Calculated properties

Within MS2, triclinic Br2 I4 In1 Rb2 Sc1 in P-1, no. 2 is found to have a calculated smallest direct gap of 2.280 eV.

rhombohedral Al1 In1 Mg1 O4 in R3m, no. 160 was studied in DD-PBE0, where its calculated smallest direct gap equals 5.478 eV.

trigonal Mo3 S7 Se1 Sn1 in P3m1, no. 156 was studied in GFN1-xTB (tight binding) (remark: doubtful: it relaxed to a cell whose proportions differ from the given one's by over 8%), where its calculated smallest direct gap equals 0.912 eV.

Within DFT-HSE06, tetragonal Al3 As2 P1 in I-4m2, no. 119 (pressure: 1 GPa) is found to have a calculated smallest direct gap of 2.528 eV.

Within HISS+SOC, tetragonal Cd1 N2 Si1 in I-42d, no. 122 (pressure: 5 GPa) is found to have a calculated smallest direct gap of 4.535 eV.

Within DFT-PBEsol, trigonal Ir1 La1 O6 Po1 in P312, no. 149 (remark: doubtful: the gap is so narrow that the bands may be crossed or inverted) is found to have a calculated smallest direct gap of 0.291 eV.

Within B3PW91, rhombohedral Cu1 P1 S1 Si1 in R3m, no. 160 is found to have a calculated smallest direct gap of 2.180 eV.

cubic Mg1 O4 Zn3 in P-43m, no. 215 (uniaxial strain ε = -1.5% along [001]) was studied in DFT-PBEsol, where its calculated smallest direct gap equals 1.247 eV. Experiment gives Mg1 O4 Zn3 (alloy, P63mc) a band gap of 3.83 eV (film, optical absorption).

tetragonal Ca3 Ga2 O6 in I4/mmm, no. 139 (pressure: 6 GPa) was studied in DD-r²SCANH, where its calculated smallest direct gap equals 5.696 eV.

Within evGW0@r²SCAN, orthorhombic Ag2 Ca1 Ge1 S4 in I222, no. 23 (uniaxial strain ε = +1.5% along [100]) is found to have a calculated smallest direct gap of 2.158 eV.

Within DFT-HSE06, rhombohedral C7 Hf3 Si4 in R3m, no. 160 (with the lattice vectors of Ti₃Si₄C₇) is found to have a calculated smallest direct gap of 1.550 eV.

magnesium metagermanate ilmenite was studied in DD-RSH-CAM, where its calculated smallest direct gap equals 7.393 eV. Measurements on MgGeO3 (Pbca) find an optical gap of 5.68 eV (polycrystal, 295 K, diffuse reflectance).

half-Heusler titanium cobalt antimonide (+0.75% equibiaxial strain in (001)) was studied in DFT-PBEsol, where its calculated smallest direct gap equals 1.749 eV.

Within DFT-HSE06, monoclinic zirconium disulfide in C2/m, no. 12 is found to have a calculated smallest direct gap of 1.934 eV.

Within DFT-HSE06, cubic F6 In1 La1 in Fm-3m, no. 225 (+2% equibiaxial strain in (001)) is found to have a calculated smallest direct gap of 8.034 eV, an energy relative to the unstrained cell of 10.07 meV/atom and a mean in-plane stress, positive in tension of 3.582 GPa.

Within DFT-r2SCAN, tetragonal Mg4 Na1 Sb3 in P4/mmm, no. 123 (pressure: 2 GPa) is found to have a calculated smallest direct gap of 1.057 eV.

SiO2 in C2221 (+1.2% shear strain between [100] and [010]) was studied in DFT-HSE06, where its calculated smallest direct gap equals 7.520 eV. In the lab, unstrained SiO2 (P42/mnm) shows an optical gap of 8.75 eV (single crystal, 290 K, optical absorption threshold).

In4GaSb5 in I-4 was studied in r²SCAN0, where its calculated smallest direct gap equals 1.271 eV. Experimentally, Ga0.2In0.8Sb (alloy, F-43m) has a band gap of 0.23 eV (polycrystal, 300 K, electrical and optical).

Within DFT-HSE06, tetragonal Ag1 Cs1 O4 Os1 in I-4, no. 82 is found to have a calculated smallest direct gap of 1.976 eV.

Within PBE0, orthorhombic lithium hydrosulfide in Ama2, no. 40 is found to have a calculated smallest direct gap of 5.391 eV.

trigonal As1 Br1 Te1 in P3m1, no. 156 was studied in r²SCAN+D3(BJ), where its calculated smallest direct gap equals 1.181 eV.

Within DFT-HSE06, BaSr2Bi2 in P-3m1 (remark: doubtful: two programs disagree under PBEsol) is found to have a calculated smallest direct gap of 1.342 eV.

Within DFT (LDA), monoclinic K2 Mg1 S4 Zr1 in P2/m, no. 10 is found to have a calculated smallest direct gap of 1.046 eV.

Within optB88-vdW, tetragonal Ga1 Li2 Te4 Tl1 in I-4, no. 82 is found to have a calculated smallest direct gap of 1.010 eV.